Computed values

According to DFT-LDA, CsCl-type KI has a cell volume per atom of 35.5 Å^3/atom. When KI (Fm-3m) is measured, the volume is 44.09 Å³/atom (diffraction).

At the r²SCAN+rVV10 level, W$_{4}$S$_{3}$Se$_{5}$ (space group P3m1) shows a cell volume per atom of 19.7 Å^3/atom.

According to SevenNet-0+D3(BJ) (machine-learned potential), GeBr$_{4}$ (space group P$\bar{4}$3m) has a cell volume per atom of 37.5 Å^3/atom. In the lab, GeBr4 (P21/c) shows a volume of 34.68 Å³/atom (93 K, diffraction).

According to r²SCAN+rVV10, hexagonal BN (under uniaxial strain of -1.5% in the [1$\bar{1}$00] direction) has a cell volume per atom of 8.7 Å^3/atom. Experimentally, unstrained BN (P63/mmc) has a volume of 9.04 Å³/atom (diffraction).

According to PET-OMat-S (machine-learned potential), HfZr$_{3}$O$_{8}$ (space group P$\bar{4}$m2) (+0.75% equibiaxial strain in (001)) has a cell volume per atom of 11.6 Å^3/atom.

According to DFT (PBE), TiC (space group P6$_{3}$mc) has a cell volume per atom of 11.9 Å^3/atom. In the lab, TiC (Fm-3m) shows a volume of 10.13 Å³/atom (diffraction).

According to DFT (PBEsol), AlInGa2Zn2O8 (space group Pm) (-1.5% uniaxial strain along [100]) has a cell volume per atom of 10.9 Å^3/atom.

At the DFT-LDA level, HfSi$_{2}$N$_{4}$ (space group Pm) (under uniaxial strain of -2% in the [010] direction) shows a cell volume per atom of 11.7 Å^3/atom.

According to DFT (PBE), NiV$_{2}$ (space group Fm$\bar{3}$m) has a cell volume per atom of 14.5 Å^3/atom.

At the DFT (PBEsol) level, HfZrO$_{4}$ (space group P$\bar{4}$m2) (under uniaxial strain of +1% in the [110] direction) shows a cell volume per atom of 11.0 Å^3/atom.

According to DFT (PBEsol), Ti$_{2}$Ga$_{6}$C (space group Fm$\bar{3}$m) has a cell volume per atom of 14.9 Å^3/atom.

According to DFT (PBEsol), Pb$_{2}$HfZrO$_{6}$ (space group P4/mmm) has a cell volume per atom of 14.1 Å^3/atom.

At the DFT (PBE) level, L10 MnIr (space group P4/mmm) shows a cell volume per atom of 13.3 Å^3/atom. Experimentally, MnIr (P4/mmm) has a volume of 13.53 Å³/atom (diffraction).

According to SevenNet-0+D3(BJ) (machine-learned potential), Al2GaInN4 (space group P-42m, #111) has a cell volume per atom of 12.0 Å^3/atom.

At the PET-MAD-S 1.6 (machine-learned potential) level, Al3NPSb (space group P3m1) shows a cell volume per atom of 19.2 Å^3/atom.

At the DFT (PBEsol) level, NaCl-type AgCl shows a cell volume per atom of 20.2 Å^3/atom. As measured, it has a volume of 21.33 Å³/atom (diffraction).

According to PET-OMat-S+D3(BJ) (machine-learned potential), Li$_{2}$P$_{3}$ (space group C2/m) (under an applied pressure of 4.5 GPa) has a cell volume per atom of 16.5 Å^3/atom.

At the DFT (PBE) level, Ruddlesden-Popper Sr$_{3}$Mo$_{2}$O$_{7}$ (+1% equibiaxial strain in (001)) shows a cell volume per atom of 13.9 Å^3/atom.

At the DFT-LDA level, TaGe2Sb (space group R3m) shows a cell volume per atom of 20.1 Å^3/atom.

At the Stillinger-Weber (force field) level, Hg$_{6}$ZnS$_{7}$ (space group I$\bar{4}$m2) shows a cell volume per atom of 24.3 Å^3/atom.

According to GFN1-xTB (tight binding), ZrTi$_{7}$N$_{4}$ (space group Cm) (+1% equibiaxial strain in (001)) (remark: doubtful: it relaxed to a cell whose proportions differ from the given one's by over 8%) has a cell volume per atom of 12.4 Å^3/atom.

At the DFT (r2SCAN) level, zinc-blende SiGe (space group F-43m) shows a cell volume per atom of 21.5 Å^3/atom.

At the PET-OMAD-S (machine-learned potential) level, Ag$_{2}$CuIn (space group Pmn2$_{1}$) shows a cell volume per atom of 16.3 Å^3/atom.

According to DFT-LDA, ZrTiSe$_{4}$ (space group I$\bar{4}$m2) has a cell volume per atom of 22.8 Å^3/atom. Measurements on ZrTiSe4 (P2/m) find a volume of 23.13 Å³/atom (diffraction).